DFT results

[GGA-PBEsol] orthorhombic Mg₃Ag₂Ga₉ (Immm): density of states within about 0.4 eV of the Fermi level = 0.291 states/eV per atom
[optPBE-vdW] chalcopyrite copper aluminum disulfide, Sb replacing Cu, on 1 of 10 sublattice sites: calculated widest gap near the Fermi level = 0.977 eV, calculated gap between filled and empty levels = 0.977 eV; vs measured: undoped CuAlS2 (I-42d): band gap = 3.49 eV (300 K, optical)
[r²SCAN] (1 1 0) tetragonal Co₂PtNiAl₂ surface (P4mm), 7.9 Å thick film: density of states within about 0.2 eV of the Fermi level = 0.682 states/eV per atom, spin polarisation near the Fermi level = -27.99 %, largest spin moment on one atom = 1.831 μB
[r²SCAN+D3(BJ)-ATM] Ba2V3O9 (P21), Br substituting for V (site 2 of 3), 1 in 6 (remark: doubtful): calculated widest gap near the Fermi level = 1.722 eV
[GGA-PBEsol] monoclinic Al₃GaSe₃S₂ (Cm): density of states within about 0.4 eV of the Fermi level = 0.211 states/eV per atom
[DFT-LDA] (1 0 1) tetragonal BaIn₂Te₄ surface (P4/nbm), 13.6 Å thick film (remark: doubtful: it includes the strain energy of another functional's geometry): surface energy = 0.5 J/m2
[WC] Mn₂Fe₃Co₂, (110)-oriented film, roughly 11 angstroms thick, using the ordered phase's crystallographic axes, outermost cobalt atoms replaced by palladium: work function = 4.5 eV
[GGA-PBEsol] tetragonal WTi₃C₄ (I4/mmm): density of states within about 0.2 eV of the Fermi level = 0.286 states/eV per atom
[TASK] davemaoite (calcium metasilicate) (Pm-3m), Ir replacing Ca, on 1 of 7 sublattice sites: net spin moment of the cell = 2.998 μB, largest spin moment on one atom = 2.573 μB
[rVV10] monoclinic NbS₂Br₂ (C2/m), ultrathin sheet, 2 monolayers: calculated smallest direct gap = 1.418 eV
[PET-OMat-S (machine-learned potential)] tetragonal magnesium boron nitride (P4/mmm), Cd replacing B, on 1 of 4 sublattice sites: substitution energy = 4.6 eV
[DFT-LDA] Be2SnGeP4 (I-4), (100) surface, 13.2 Å film (remark: doubtful: the cells may differ in a second way, such as a distortion that only some of them made, so their differences needn't come from the stated change): calculated smallest direct gap = 0.197 eV
[HSE] AuAg3 (C2/m), (010) surface, 5.7 Å film (remark: doubtful: it includes the strain energy of another functional's geometry): surface energy = 0.9 J/m2
[r²SCAN] MoAs2 (C2/m), (110) surface, 12.1 Å film: work function = 4.8 eV
[GAM] LaInO (P4/nmm), (100) surface, 6.1 Å film (remark: doubtful: it includes the strain energy of another functional's geometry): surface energy = 0.6 J/m2
[GGA-PBEsol] (11-20) trigonal Rh₃NiAl₆ surface (P3m1), 8.2 Å thick film: surface energy = 1.8 J/m2
[GGA-PBEsol] Sc3PtNi2 (P4/mmm): volume = 16 Å³/atom
[HSE] Ir₂Pt, (010)-oriented film, roughly 12 Å in thickness, outermost Ir sites occupied by Rh: work function = 5.5 eV
[HSE] K4BeAs2 (R-3m), Te substituting for As, 1 in 8: calculated widest gap near the Fermi level = 1.260 eV, calculated gap between filled and empty levels = 0.000 eV
[PET-OMAD-S (machine-learned potential)] (0 1 0) monoclinic Sr₂NiGe₂ surface (C2/m), 6.4 Å thick film: surface energy = 0.9 J/m2
[r²SCAN] tetragonal Pd₁₅AuSn₄ (P4/mmm): lattice constant a = 4.002 Å, lattice constant c = 19.89 Å
[HSE] Fe3Al2B2 (Cmmm), (110) surface, 5.7 Å film: calculated band gap = 0.0 eV
[r²SCAN+rVV10] monoclinic InGaAlAs₃ (C2), Sn replacing As (next to 1 Al, 1 Ga and 2 In), on 1 of 18 sublattice sites (remark: doubtful: it includes the strain energy of another functional's geometry): substitution energy = 1.9 eV
[OFR2] 1T-platinum diselenide (P-3m1): density of states within about 0.4 eV of the Fermi level = 0.236 states/eV per atom
[PBEsol+D3] monoclinic MgCd₂Se₃ (Cm), S replacing Se (site 2 of 6), on 1 of 12 sublattice sites (remark: doubtful: it includes the strain energy of another functional's geometry): substitution energy = -0.3 eV
[GGA-PBEsol] (0 1 0) orthorhombic MgHgS₂ surface (Pna2₁), 12.2 Å thick film: surface energy = 0.4 J/m2
[r²SCAN] 4H hexagonal perovskite BaCrO₃ (remark: not the ground state): density of states within about 0.4 eV of the Fermi level = 0.425 states/eV per atom, spin polarisation near the Fermi level = 100 %, largest spin moment on one atom = 2.055 μB
[r²SCAN+rVV10] orthorhombic Pb₃SnS₄ (Amm2): calculated widest gap near the Fermi level = 1.005 eV, calculated gap between filled and empty levels = 1.005 eV
[r²SCAN] (11-20) hexagonal ZrPdAg surface (P6₃/mmc), 4.7 Å thick film: density of states within about 0.2 eV of the Fermi level = 0.796 states/eV per atom
[GGA-PBEsol] monoclinic CsK₂NaAu₂As₂ (Pm) (remark: doubtful: the cell and its end members may not have kept one structure): energy of mixing from K3NaAu2As2 and Cs3NaAu2As2 in the Pm structure = 14.10 meV/atom
[r²SCAN0] Ag2ZnSnS4 (I-42m), Gd substituting for Ag, 1 in 8: calculated widest gap near the Fermi level = 0.882 eV, calculated gap between filled and empty levels = 0.000 eV
[r²SCAN] tetragonal Sc₂HfIr₃ (P4/mmm): volume = 17 Å³/atom